DFT results

cubic Mo6ZnSi (Pm-3) / hybrid DFT (HSE06) / ΔEf -0.16 eV atom⁻¹
trigonal Ru5Ge (P-3m1), in the Fe5Ge lattice / WC / N(E) within ~0.2 eV of EF 0.965 states/eV per atom
orthorhombic LaYCu2Ga6 (Amm2) / hybrid DFT (HSE06) / volume per atom 18.6 Å3/atom
orthorhombic W2VSi2Ge (Cmmm) / SG4 / volume per atom 14.1 Å3/atom
tetragonal LiCdPTe4 (I-4), uniaxial strain ε = -2.4% along [110] / WC / calculated smallest direct gap 1.067 eV
SnGe2As3 (Cm) / r2SCAN+D3(BJ) / hole effective mass mh* harmonically averaged over directions 0.383 m_0 / frequency of the highest optical mode at Γ in the computed cell 290.4 cm-1 / E_mix (ref. GeAs and SnAs, both C2/m) 16.20 meV/atom
tetragonal Ti5Pt3 (P4/mmm) / PET-OMat-S (machine-learned potential) / c44 68.20 GPa / Poisson's ratio (Voigt–Reuss–Hill average) 0.370
tetragonal TaIn3 (I4/mmm) / DFT (PBEsol) / bulk modulus 106 GPa
rhombohedral GaAlB2N4 (R3m), external pressure of 9 GPa / r2SCAN-L / calculated electronic band gap 2.97 eV
tetragonal SbSeO (I4/mmm) / MACE-MPA-0 (machine-learned potential) / ΔEf -0.77 eV atom⁻¹
rock-salt BaO (Fm-3m), +4.5% shear strain between [001] and [110] / hybrid DFT (HSE06) / calculated smallest direct gap 3.328 eV / energy difference ΔE with respect to the unstrained lattice 4.814 meV/atom / σ_shear 1.676 GPa; vs experimental value: unstrained BaO (NaCl type, Fm-3m): smallest direct gap 3.98 eV (single crystal, 2 K, direct gap at X point)
tetragonal SrTa2O6 (strontium metatantalate) (P4/mmm) / hybrid DFT (HSE06) / calculated electronic band gap 3.56 eV; vs experimental value: SrTa2O6 (Pnma): band gap 4.4 eV (powder, diffuse-reflection absorption spectroscopy)
tetragonal MgHgS2 (I-42d) / SCAN / volume per atom 23.9 Å3/atom
VFeBi (P63/mmc) / DFT (PBEsol) (remark: without LO-TO splitting) / highest Γ-point phonon frequency 225 cm-1
monoclinic KSeO2F (potassium fluoroselenite) (P21/m), uniaxial strain ε = +0.8% along [100] / DFT (r2SCAN) / frequency of the lowest Γ-point optical mode (negative values denote imaginary frequencies) 47.64 cm-1
In4NP2Bi (P3m1) / DFT (LDA) / ΔEf 0.07 eV atom⁻¹
tetragonal HfNb3P2 (I4mm) / DFT (PBEsol) / ΔEf -0.86 eV atom⁻¹
Cu3BiS4 (P-43m) / hybrid DFT (HSE06) / frequency of the lowest Γ-point optical mode (negative values denote imaginary frequencies) 70.27 cm-1
orthorhombic Mg2PdO4 (Cmmm) / CAM-B3LYP / calculated electronic band gap 6.58 eV
orthorhombic GaAlAsSb (Pmm2), biaxial ε∥ = -1.6%, (001) plane / DFT (r2SCAN) / volume per atom 25.5 Å3/atom
Bi4Se3 (R-3m) / DFT (PBEsol) / volume per atom 29.6 Å3/atom; vs experimental value: volume 30.08 Å³/atom (diffraction)
rhombohedral MgSnCl6 (R-3) / DFT (PBEsol) / c13 19.92 GPa / c33 61.64 GPa / c44 23.63 GPa / Poisson's ratio (Voigt–Reuss–Hill average) 0.216 / vL (polycrystal) 4.023 km/s / aggregate shear-wave velocity VS 2.421 km/s
trigonal Nb2VC3 (P-3m1) / DFT (PBEsol) / bulk modulus 318 GPa
YVO4 (I41/amd), +4.5% shear strain between [001] and [100] / HISS+SOC / frequency of the lowest Γ-point optical mode (negative values denote imaginary frequencies) 106.8 cm-1